DFT results

orthorhombic magnesium indium sulfide (Imma, #74) | r2SCAN+rVV10 | formation energy: -1.05 eV per atom
ZnP4 (P21/c) | r2SCAN+rVV10 | formation energy: -0.15 eV per atom
BaTe2 (I4/mcm) | r2SCAN+rVV10 | formation energy: -1.43 eV per atom
monoclinic barium carbonate | r2SCAN | volume: 15.7 Å³ per atom [measured: BaCO3 (Pnma): volume = 15.22 Å³/atom (diffraction)]
hexagonal Ag1 Ba2 Pd3 (P6₃/mmc, #194) | r2SCAN | volume: 22.6 Å³ per atom
zavaritskite (bismuth oxyfluoride) (P4/nmm, #129) | r2SCAN+rVV10 | density: 9.45 g/cm³ | energy above competing phases: -33 meV/atom | cohesive energy: 4.11 eV/atom [measured: density = 9.1 g/cm³ (E0_1 type)]
hexagonal Li2 Pd1 Te1 (P6₃/mmc, #194) | r2SCAN+rVV10 | density: 5.58 g/cm³ | cohesive energy: 3.27 eV/atom | states at Fermi level: 0.075 per eV per atom
tetragonal Ba2 Mg6 Y5 (I4/mmm, #139) | PBEsol | formation energy: -0.07 eV per atom
trigonal C3 K1 (P-3m1, #164) | r2SCAN | density: 1.67 g/cm³ | energy above competing phases: 7 meV/atom | cohesive energy: 5.96 eV/atom | states at Fermi level: 0.36 per eV per atom
cubic Ga2 Li1 Pd1 (Fm-3m, #225) | r2SCAN | share of sunlight that a flat surface absorbs: 32 % | plasmonic quality −ε1/ε2 at 633 nm: 0.15 | reflectance at 633 nm: 52 % | transmittance of daylight through a film 10 nm thick: 24 % | contrast of the reflectance between polarisations at 633 nm: 0 points | ratio of the second-greatest to the greatest of the three principal plasma energies: 1
CaAgBi (P63mc) | a learned potential, quasi-harmonic to first order, on a structure that the potential relaxed and DFT didn't | mean linear thermal expansion at 300 K by a learned potential: 20.1 10⁻⁶/K | mean Grüneisen parameter at 300 K by a learned potential: 1.95 | thermal pressure coefficient at 300 K by a learned potential: 3.04 MPa/K | thermal expansion along a at 300 K by a learned potential: 13.7 10⁻⁶/K | thermal expansion along b at 300 K by a learned potential: 13.7 10⁻⁶/K | thermal expansion along c at 300 K by a learned potential: 32.8 10⁻⁶/K
orthorhombic In1 Li1 Mg4 (Amm2, #38) | r2SCAN | volume: 21.7 Å³ per atom